{"formula": "Cu4SiGeS4Te2", "sg": "Cm", "xc": "r2SCAN+SOC", "heat of formation [eV per atom]": -0.35}
{"formula": "Lu4CS2", "sg": "Cmmm", "xc": "SevenNet-l3i5 (machine-learned potential)", "volume per atom [Å³/atom]": 21.4}
{"formula": "Ba4Sr2ZrO8", "sg": "I4/mmm", "xc": "SevenNet-0 (machine-learned potential)", "isotropic aggregate V_S [km/s]": 2.691, "θ_D from elastic constants [K]": 327.8}
{"formula": "InAl2N3", "sg": "P3m1", "xc": "r2SCAN", "volume per atom [Å³/atom]": 12.1}
{"formula": "CuInSe2", "sg": "I-42m", "xc": "PET-MAD-S 1.6 (machine-learned potential)", "Voigt–Reuss–Hill shear modulus [GPa]": 9.76, "E_VRH [GPa]": 25.69, "C11 [GPa]": 38.25, "C12 [GPa]": 27.18, "C13 [GPa]": 13.66, "C33 [GPa]": 30.41, "experimental value": "CuInSe2 (I-42d): shear modulus 21.81 GPa (polycrystal, 295 K, from pulse-echo speeds of sound); CuInSe2 (chalcopyrite, I-42d): Young's modulus 68.8 GPa (ultrasound)"}
{"formula": "InGa", "sg": "P-6m2", "xc": "r2SCAN", "mass per unit volume [g/cm³]": 6.764, "nearest-neighbor distance averaged over all atoms [Å]": 3.092, "cell parameter a [Å]": 3.267, "unit-cell edge length c [Å]": 4.900, "mean distance d_avg of the 12 nearest atoms from the In site [Å]": 3.180}
{"formula": "V2Co3", "sg": "I4/mmm", "xc": "r2SCAN+rVV10", "electronic density of states near the Fermi level (within about 0.2 eV) [states/eV per atom]": 0.811, "spin polarisation near the Fermi level [%]": -10.12, "highest spin magnetic moment among all atomic sites [μB]": 1.642}
{"formula": "Cu2ZnGeTe2S2", "sg": "Fmm2", "xc": "BEEF-vdW", "volume per atom [Å³/atom]": 24.0}
{"formula": "TlGa3O4Cl4", "sg": "Fmm2", "xc": "r2SCAN+D4", "ε_∞ (isotropic average)": 3.727, "direction-averaged n(0)": 1.931}
{"formula": "CsPbSb", "sg": "R3m", "xc": "PBEsol", "heat of formation [eV per atom]": -0.29}
{"formula": "Li2Ga2Se3Te", "sg": "C2", "case": "-2% biaxial strain in the (010) plane", "xc": "PBEsol", "E_strained − E_unstrained [meV per atom]": 3.315, "average in-plane normal stress (+ tensile, − compressive) [GPa]": -1.108}
{"formula": "Ti3AuN", "sg": "Pm-3m", "case": "+2% biaxial strain in the (001) plane", "xc": "HSE06", "volume per atom [Å³/atom]": 14.1}
{"formula": "RbPbSbBr5Cl", "sg": "P1", "xc": "PBEsol", "heat of formation [eV per atom]": -1.13}
{"formula": "LaNiN2", "sg": "P4/mmm", "xc": "r2SCAN", "electronic density of states near the Fermi level (within about 0.4 eV) [states/eV per atom]": 0.855, "highest Γ-point phonon frequency of the simulation cell [cm⁻¹]": 679.6}
{"formula": "PdZnAgCu", "sg": "P4mm", "xc": "r2SCAN", "basal-plane ρ_e-ph at 300 K [μΩ·cm]": 5.381, "c-axis ρ_e-ph at 300 K [μΩ·cm]": 4.842, "electron-phonon interaction constant lambda": 0.243, "mean free path l_e of conduction electrons at 300 K [nm]": 19.22}
{"formula": "HgMg3Te2Se2", "sg": "Amm2", "xc": "r2SCAN", "remark": "doubtful", "ε_∞ (isotropic average)": 5.975, "direction-averaged n(0)": 2.444}